PdBi$_{2}$ (I4/mcm, #140) | r²SCAN | net magnetization: 0.00 μB per atom
RbNa$_{2}$PO$_{4}$ (I$\bar{4}$2m, #121) | r²SCAN+rVV10 | heat of formation: -2.40 eV per atom
KRh$_{2}$B$_{2}$ (I4/mmm, #139) | PBEsol | electrical resistivity of a square nanowire 8 nm wide at 300 K: 22.5 μΩ·cm
Be$_{2}$SiS$_{4}$ (I$\bar{4}$, #82) | r²SCAN, averaged at 300 K | average hole effective mass: 1.11 m₀
WP2 (Cmc21) | r²SCAN | r2SCAN resistivity of a square wire of width 8 nm at 300 K: 59.7 μΩ·cm
VSbO$_{4}$ (vanadium antimonate) (C2/c, #15) | HSE06 | calculated energy band gap: 3.20 eV
MgBe$_{2}$N$_{2}$ (P$\bar{3}$m1, #164) | r²SCAN | cell volume per atom: 7.6 Å³/atom [expt.: volume 7.70 Å³/atom (diffraction)]
KOs$_{2}$O$_{6}$ (P$\bar{1}$, #2) | r²SCAN | intermediate-to-maximum principal plasma frequency ratio: 0.75 | avg. imaginary dielectric constant from band-to-band transitions (800–2500 nm): 21.2 | mean absorption cross section per unit volume of a small sphere in water at wavelengths from 700 to 1350 nm: 11.6 μm² per μm³ | mean absorption cross section per unit volume of a small sphere in water at wavelengths from 400 to 700 nm: 25.2 μm² per μm³
Ir$_{2}$Te$_{2}$IBr (Pmm2, #25) | r²SCAN+rVV10 | cell volume per atom: 26.9 Å³/atom
perovskite potassium magnesium hydride | HSE06 | calculated energy band gap: 3.61 eV
Ga$_{2}$Se$_{2}$S (Imm2, #44) | r²SCAN+rVV10, for one domain at 0 K | magnitude of the longitudinal piezoelectric coefficient d$_{33}$ along c: 0.2 pC/N
ScPd (Pm-3m) | phonons alone in r²SCAN, at 300 K | electronic mean free path ℓ at T = 300 K calculated with r²SCAN: 7.7 nm
Hf6PtAl2 (P-62m) | PBEsol, at 300 K with vibrations | atomic volume at 300 K with phonon contributions (PBEsol): 19.88 Å³/atom
AuCl (gold monochloride) (Cmme, #67) | HSE06 | calculated minimum direct energy gap: 3.09 eV
Pd$_{3}$PtIn$_{4}$ (Im$\bar{3}$m, #229) | r²SCAN | heat of formation: -0.55 eV per atom
InGaS2 (C2/m) | r²SCAN | cell volume per atom: 24.5 Å³/atom
Na$_{13}$Mg$_{4}$(CO$_{3}$)$_{8}$Cl$_{5}$ (F23, #196) | HSE06, on the structure from r²SCAN | ε$_{∞}$ (HSE06): 2.35
vacancy-ordered double perovskite rubidium hexachloropalladate | r²SCAN+rVV10 | calculated energy band gap: 1.33 eV
LiGaSi$_{2}$O$_{6}$ clinopyroxene (C2/c, #15) | an optimally tuned hybrid (PBE-based) | SR exact-exchange weight from optimal tuning: 34.3 % | spatial spread of the Wannier orbital on which the hybrid functional is tuned: 0.89 Å²
LuPdAs (P63mc) | r²SCAN | net magnetization: 0.00 μB per atom
Na$_{2}$ZnTe$_{2}$ (Ibam, #72) | r²SCAN+rVV10 | static dielectric constant ε$_{0}$: 11.0
TlYS2 (R-3m) | r²SCAN | heat of formation: -1.73 eV per atom
PrNi$_{2}$Pt$_{3}$ (P6/mmm, #191) | r²SCAN (remark: 4f moments left out) | net magnetization: 0.00 μB per atom
chalcopyrite silver gallium diselenide (I$\bar{4}$2d, #122), temperature: 300 | Boltzmann equation in PET-MAD, on a structure that the potential relaxed and DFT didn't | proportion of lattice thermal conductivity due to interband phonon tunnelling at 300 K (Boltzmann transport, machine-learned interatomic potential): 13 % | relative contribution of four-phonon processes to the scattering of heat-carrying modes at 300 K, from the Boltzmann transport equation with a machine-learned potential: 27 % | MFP below which phonons contribute 50% of κ$_{lat}$ at 300 K (ML potential, BTE): 11.7 nm